1. (3 1 1) W surface in Pm-3n, no. 223, 5.9 Å film: HSE03 DOS within ~0.2 eV of EF 0.721 states/eV per atom
2. beta-AlNi, substitutional hafnium on the nickel site, 1 in 16: MACE-MPA-0 (machine-learned potential) ΔE_sub 2.42 eV
3. (0 1 0) CoAuNa2O4 surface in Amm2, no. 38, 3.6 Å film: PBEsol+U (remark: not the ground state) maximum local spin moment 1.721 μ_B
4. Sc4SiPS2 in I-4m2, (100) surface, 13.1 Å film: DFT (LDA) (remark: doubtful: it includes the strain energy of another functional's geometry) surface energy per unit area 0.96 J/m2
5. (0 1 0) NiTaGe surface in Pnma, no. 62, 3.7 Å film: DFT (r2SCAN) DOS within ~0.2 eV of EF 0.842 states/eV per atom
6. Hg2Sb12Se7Te14 in R3, no. 146, far pair: PBEsol+D3(BJ) (remark: doubtful: it includes the strain energy of another functional's geometry) E_int of the pair (< 0 for attraction) -0.078 eV
7. AgF2 in I4/mcm, no. 140: DFT (r2SCAN) calculated direct band gap 0.273 eV; vs expt.: AgF2 (alpha-AgF2, Pbca): band gap = 2.2 eV (ceramic, spectroscopic ellipsometry)
8. Mo4WTaP6 in P1, no. 1, neutral molybdenum vacancy (site 4 of 4), 36-atom cell, from the pure elements: DFT (r2SCAN) formation enthalpy 2.08 eV
9. (1 0 0) Cu5Pt4Co surface in P-1, no. 2, 8.5 Å film: EAM (force field) surface energy per unit area 2.60 J/m2
10. Al4CuRh3 in Pmmm, no. 47: hybrid DFT (HSE06) DOS within ~0.4 eV of EF 0.292 states/eV per atom
11. (1 0 0) Ru4VGe3 surface in I4/mmm, no. 139, 8.4 Å film: DFT (r2SCAN) E_vac − EF 4.67 eV
12. CuIr2Ta in I4/mmm, no. 139: DFT (PBEsol) DOS within ~0.4 eV of EF 0.575 states/eV per atom
13. TaW3N4 in P-6m2: DFT (r2SCAN) formation energy per atom -0.44 eV atom⁻¹
14. LaIr in P63/mmc, (10-10) surface, 3.8 Å film: vdW-DF-cx DOS within ~0.2 eV of EF 0.874 states/eV per atom
15. Ir2Pu in Fd-3m, no. 227, substitutional calcium on the plutonium site, 1 in 8: DFT (PBEsol) length of lattice vector a 7.480 Å, average bond length at the dopant site (16 nearest neighbors) 3.159 Å, ΔV/V (per-atom volumes) 0.085 %
16. (0 0 1) ullmannite-type BiIrTe surface, 6.5 Å film: hybrid DFT (HSE06) ionization potential (IP) 4.97 eV